DFT results

1. In₂GaP₂Bi (Cm): DFT (PBEsol) lowest zone-center optical phonon frequency (negative if imaginary) 22.90 1/cm
2. InGa₂AlSb₄ (Amm2), (100)-plane biaxial strain: -2%: HSE06 hybrid DFT calculated direct band gap 0.787 eV, strain energy per atom 8.831 meV atom⁻¹, average in-plane stress (tensile positive) -2.342 GPa
3. HfZr₃V₄Sn₄ (Amm2): r2SCAN meta-GGA density of states within about 0.4 eV of the Fermi energy 0.650 states/eV per atom, highest phonon frequency at q = 0 for the cell used in the calculation 277.2 1/cm
4. HgO₂ (Pa3̄): r2SCAN meta-GGA length of lattice vector a 5.488 Å, crystallographic density Dx 9.347 g/cc, average nearest-neighbor distance 1.773 Å
5. Y₃Se₂SF₃ (R32): HSE06 hybrid DFT reciprocal of the direction-averaged inverse hole effective mass 0.536 m_e, formation energy referenced to the P6̄m2 phases of YSeF and YSF 6.896 meV atom⁻¹
6. α-Si₃N₄, +4.5% biaxial strain parallel to (112̄0), zero out-of-plane strain: DFT-LDA calculated energy band gap 4.16 eV; vs lab value: unstrained Si3N4 (P31c): optical gap = 5.6 eV (powder, diffuse reflectance edge)
7. CuIn₃Sb₂S₂ (P4̄m2): TM enthalpy of formation -0.17 eV per atom
8. tetragonal KN₃: r2SCAN meta-GGA low-frequency dielectric constant 5.2; vs lab value: static permittivity = 6.9
9. CaTaIr2Al (I-4m2): r2SCAN meta-GGA crystallographic density Dx 10.91 g/cc, average nearest-neighbor distance 2.687 Å, length of lattice vector a 4.153 Å, lattice constant c 11.16 Å, average nearest-neighbor distance at the 4-coordinate Ta site 2.556 Å
10. GaAl₂As₂Sb (I4̄m2), at p = 6 GPa: DFT (PBEsol) average volume per atom 23.0 Å^3/atom
11. ZnHg₃SeTe₃ (R3m): PET-OMat-S (machine-learned potential) C44 13.25 GPa, VRH Poisson's ratio 0.320, longitudinal wave velocity of the polycrystalline aggregate 2.839 km/s, aggregate shear-wave velocity VS 1.461 km/s, Debye temperature derived from elastic moduli 151.0 K
12. LaPt₄Zn (F4̄3m): DFT (PBEsol) average volume per atom 18.0 Å^3/atom
13. Ti₃TaIn₂ (P3̄m1): WC density of states within about 0.2 eV of the Fermi energy 0.741 states/eV per atom
14. Zn₂BiS (R3̄m): AM05 enthalpy of formation -0.12 eV per atom
15. InScAlN₃ (C2/m): r2SCAN meta-GGA (remark: doubtful) reciprocal of the direction-averaged inverse hole effective mass 0.732 m_e
16. V₂Al (Cmcm): DFT (PBEsol) density of states within about 0.2 eV of the Fermi energy 0.891 states/eV per atom, shear modulus (VRH average) 64.97 GPa, E_Hill 172.4 GPa, VRH Poisson's ratio 0.327, longitudinal wave velocity of the polycrystalline aggregate 6.944 km/s, aggregate shear-wave velocity VS 3.520 km/s